CoCO3 [R-3c]; BEEF-vdW; bulk modulus 104 GPa; vs measured: bulk modulus 125 GPa (calcite structure, powder, 300 K, high-pressure energy-dispersive XRD)
sperrylite (As₂Pt); vdW-DF-cx; bulk modulus 151 GPa; vs measured: bulk modulus 224 GPa (cubic pyrite, powder, synchrotron X-ray diffraction in diamond anvil cell)